Simulation summary

According to MACE-MPA-0 (machine-learned potential), Al2B2NAs3 (Cm) has a heat of formation of -0.12 eV atom⁻¹.

According to rVV10, MgHfPd2 (Fm-3m) has an electronic DOS in a window of about ±0.2 eV centered on the Fermi energy of 0.617 states/eV per atom and a ⟨v$_{F}$⟩ of 5.791 10⁵ m/s.

At the PET-OMAD-S (machine-learned potential) level, SrPd$_{2}$SnP (I4mm) shows an elastic modulus C$_{44}$ of 39.53 GPa, a Poisson's ratio ν$_{H}$ in the Hill approximation of 0.331, a longitudinal sound velocity v$_{l}$ (polycrystalline) of 4.139 km s⁻¹, an aggregate shear-wave velocity V$_{S}$ of 2.080 km s⁻¹ and a Debye temperature Θ$_{D}$ from the average sound velocity of 255.5 K.

At the r2SCAN meta-GGA level, Sc$_{2}$NbSiO$_{7}$ (Cm) (remark: doubtful: a missing or small moment may come from starting with too little spin, or none) shows an electronic DOS in a window of about ±0.4 eV centered on the Fermi energy of 0.334 states/eV per atom.

At the DFT-LDA level, MgLaCu$_{2}$P$_{2}$ (P$\bar{3}$m1) shows a cell volume per atom of 16.6 A^3/atom.

According to r2SCAN meta-GGA, Ba2AuAs (R-3m) (on the lattice of Ba2AuP) has an avg. NN distance r$_{NN}$ of 3.276 Å and an As-site bond length averaged over the 6 nearest neighbours of 3.224 Å.

According to PET-OMat-S (machine-learned potential), Hf$_{2}$PdIn (P4/mmm) has an elastic modulus C$_{44}$ of 61.55 GPa, a Poisson's ratio ν$_{H}$ in the Hill approximation of 0.343, a longitudinal sound velocity v$_{l}$ (polycrystalline) of 3.641 km s⁻¹, an aggregate shear-wave velocity V$_{S}$ of 1.779 km s⁻¹ and a Debye temperature Θ$_{D}$ from the average sound velocity of 219.8 K.

According to r2SCAN meta-GGA, CaMgSe$_{2}$ (R3m) has a cell volume per atom of 23.4 A^3/atom.

At the HSE06 hybrid DFT level, VTiCN (P2/m) shows a cell volume per atom of 9.0 A^3/atom.

At the r2SCAN meta-GGA level, chalcopyrite MgSiP$_{2}$ shows a cell volume per atom of 20.8 A^3/atom. Measurements on MgSiP2 (I-42d) find a volume of 20.65 Å³/atom (diffraction).

At the r2SCAN meta-GGA level, InGaAlBSb$_{4}$ (Pm) shows a D$_{calc}$ of 5.321 g/cm^3, an avg. NN distance r$_{NN}$ of 2.509 Å, an a-axis length of 7.404 Å, a unit-cell edge length b of 4.249 Å, a lattice constant c of 7.481 Å and a conventional unit-cell parameter β of 109.8 degrees.

At the r2SCAN meta-GGA level, Ba2BiI (R-3m) shows a D$_{calc}$ of 5.352 g/cm^3, an avg. NN distance r$_{NN}$ of 3.553 Å, an a-axis length of 5.136 Å, a lattice constant c of 24.88 Å and a Bi-site bond length averaged over the 6 nearest neighbours of 3.482 Å.

At the PET-OMAD-S (machine-learned potential) level, Ta$_{3}$Pd (Pm$\bar{3}$n) shows a cell volume per atom of 16.9 A^3/atom.

At the B1WC level, B$_{5}$Bi$_{2}$As$_{2}$Sb (R3m) ((0001) biaxial strain, ε = +1%) shows a computed VBM–CBM gap of 1.14 eV.

At the DFT-LDA level, Ba$_{2}$CdSe$_{2}$F$_{2}$ (P$\bar{4}$m2) (remark: doubtful: it includes the strain energy of another functional's geometry) shows a heat of formation of -2.54 eV atom⁻¹.

At the MACE-MPA-0 (machine-learned potential) level, PdGe (P2$_{1}$3) shows a heat of formation of -0.36 eV atom⁻¹.

At the WC level, LiYSe$_{2}$ (P$\bar{3}$m1) shows a conduction-band effective mass of 0.53 m_0.

At the DFT (PBEsol) level, ordered SrLaAgSe$_{1.5}$S$_{1.5}$ (Cm) shows a cell volume per atom of 25.5 A^3/atom.

According to HSE06 hybrid DFT, Ir (-1.5% uniaxial deformation along [111]) has an electronic DOS in a window of about ±0.2 eV centered on the Fermi energy of 0.709 states/eV per atom and a ⟨v$_{F}$⟩ of 9.652 10⁵ m/s.

At the DFT (PBEsol) level, CdHgZnSe$_{3}$ (P3m1) shows a lowest Γ-point phonon frequency excluding acoustic modes (imaginary reported as negative) of 23.34 1/cm.

According to WC, Ir$_{3}$Cu (R$\bar{3}$m) has an electronic DOS in a window of about ±0.2 eV centered on the Fermi energy of 0.788 states/eV per atom and a ⟨v$_{F}$⟩ of 5.622 10⁵ m/s.

At the DFT (PBEsol) level, ordered In$_{0.6}$Ga$_{0.4}$As$_{0.8}$Sb$_{0.2}$ (R3m) ((0001) biaxial strain, ε = +1%) shows a lowest Γ-point phonon frequency excluding acoustic modes (imaginary reported as negative) of 27.92 1/cm.

According to DFT (PBEsol), TiAgAl$_{3}$ (P3m1) (in the TiCuAl$_{3}$ lattice) has an electronic DOS in a window of about ±0.2 eV centered on the Fermi energy of 0.586 states/eV per atom, a Drude ħω_p (rms average over x, y and z) of 4.561 eV, a Drude plasma frequency for light polarized in the basal plane of 3.857 eV, an intraband plasma frequency ω$_{p}$ (E ∥ c) of 5.715 eV, an orientationally averaged ρλ figure of merit of 11.38 10⁻¹⁶ Ω m² and a basal-plane ρλ of 15.30 10⁻¹⁶ Ω m².

According to BEEF-vdW, TiRhCuGa (F$\bar{4}$3m) (in the TiRhCuSn lattice) has a net magnetic moment μ of 0.00 μB per atom.

According to SevenNet-0 (machine-learned potential), Hf4AlP (I422) (remark: without LO-TO splitting) has a highest phonon wavenumber at q = 0 (without LO–TO splitting) of 304 1/cm.

At the evGW0@r2SCAN level, KRhSe$_{2}$ (R$\bar{3}$m) (in the RbRhSe$_{2}$ lattice) shows a computed minimum direct band gap of 1.673 eV.

At the DFT (PBEsol) level, ordered InAl$_{0.5}$Ga$_{0.5}$BN$_{3}$ (P1) shows an orientationally averaged effective hole mass (harmonic average) of 1.769 m_0, a G$_{H}$ of 76.66 GPa, a Young's modulus E in the Hill approximation of 198.9 GPa, a Poisson's ratio ν$_{H}$ in the Hill approximation of 0.298 and a longitudinal sound velocity v$_{l}$ (polycrystalline) of 7.029 km s⁻¹.

According to WC, Ag (-0.8% uniaxial deformation along [111]) has an electronic DOS in a window of about ±0.2 eV centered on the Fermi energy of 0.269 states/eV per atom, a ⟨v$_{F}$⟩ of 14.03 10⁵ m/s, a Drude ħω_p (rms average over x, y and z) of 9.060 eV, a Drude plasma frequency for light polarized in the basal plane of 9.046 eV, an intraband plasma frequency ω$_{p}$ (E ∥ c) of 9.088 eV and an orientationally averaged ρλ figure of merit of 8.556 10⁻¹⁶ Ω m². Measurements on unstrained Ag (Fm-3m) find a plasma energy of 9 eV, a plasma energy of 9 eV (approximate, Drude plasma energy) and a plasma energy of 9.2 eV (Drude plasma energy).

According to HSE12s, Ni$_{2}$GeO$_{4}$ (Fd$\bar{3}$m) has a lowest Γ-point phonon frequency excluding acoustic modes (imaginary reported as negative) of 171.3 1/cm.

At the DFT (PBEsol) level, pyrochlore Lu$_{2}$V$_{2}$O$_{7}$ (+2.4% uniaxial deformation along [110]) shows a lowest Γ-point phonon frequency excluding acoustic modes (imaginary reported as negative) of -319.3 1/cm.

At the r2SCANh level, In$_{3}$Al$_{3}$NP$_{5}$ (P3m1) (+0.5% uniaxial deformation along [1$\bar{1}$00]) shows a computed minimum direct band gap of 0.370 eV, a ΔE vs. the undeformed cell of 0.232 meV/atom and a uniaxial tensile stress (negative in compression) of 0.666 GPa.

At the WC level, Fe$_{3}$N$_{2}$ (I4/mmm) (+1.5% uniaxial deformation along [100], cell otherwise fixed) (remark: not the ground state) shows a computed VBM–CBM gap of 0.00 eV.